GW (G₀W₀@PBE) run on 2H-tungsten(IV) selenide (space group P6₃/mmc), +1.6% biaxial strain in (0001), no Poisson relaxation finished: theoretical VBM–CBM gap = 1.17 eV [lab value: WSe2 (P63/mmc): band gap 1.2 eV (n-type)]
HSE06 run on In₆Sb₅N (space group P31m) finished: theoretical VBM–CBM gap = 0.00 eV
PBEsol run on AgCu₃Co₂Sn₂ (space group Amm2) finished: theoretical VBM–CBM gap = 0.00 eV
WC run on Na₂CoGeO₄ (space group Pmn2₁), moments aligned ferromagnetically (remark: doubtful: the gap is so narrow that the bands may be crossed or inverted) finished: theoretical VBM–CBM gap = 0.07 eV
HSEsol run on Al₄As₃Sb (space group Amm2), at the lattice parameters of Ga₄As₃Sb finished: theoretical VBM–CBM gap = 1.38 eV
LDA run on Cu₂GaAlO₄ (space group P3̄m1), under biaxial strain of -1% in the (0001) plane finished: theoretical VBM–CBM gap = 1.30 eV [lab value: unstrained CuAl0.5Ga0.5O2 (alloy, R-3m): band gap 2.84 eV (optical absorption)]
RPBE run on Co2Pd2GeSi3 (space group Pm) finished: theoretical VBM–CBM gap = 0.00 eV
PBE0 run on wurtzite GaN (space group P63mc) finished: theoretical VBM–CBM gap = 3.67 eV [lab value: band gap 3.4 eV (2H)]
SCAN run on GeTaVS₆, two-dimensional structure, uniaxial strain of +6% in the sheet plane, transverse to the shortest primitive vector finished: theoretical VBM–CBM gap = 0.18 eV
LDA run on Nb4C3 (space group R-3m) finished: theoretical VBM–CBM gap = 0.00 eV
HSE06+D3(BJ) run on NaCuO (space group I4/mmm) finished: theoretical VBM–CBM gap = 2.63 eV
HSE06 run on TiSnGe₂O₈ (space group Cmmm), at the lattice parameters of HfSnGe₂O₈ finished: theoretical VBM–CBM gap = 3.27 eV
r²SCAN0 run on MgSnO3 (space group Pm-3m) finished: theoretical VBM–CBM gap = 3.71 eV [lab value: MgSnO3 (phase not stated): optical gap 3.38 eV (film, direct allowed, spray-deposited from 1:1 Mg:Sn solution, annealed at 500 C, Tauc plot)]
HSE06 run on rhombohedral potassium metaniobate (space group R3m) finished: theoretical VBM–CBM gap = 3.97 eV
HSE06@PBE run on Ga₂BP₃ (space group Imm2), +3% biaxial strain in (001), no Poisson relaxation finished: theoretical VBM–CBM gap = 1.49 eV
HSE06 run on MgCdPb₂O₄ (space group P4mm) finished: theoretical VBM–CBM gap = 2.34 eV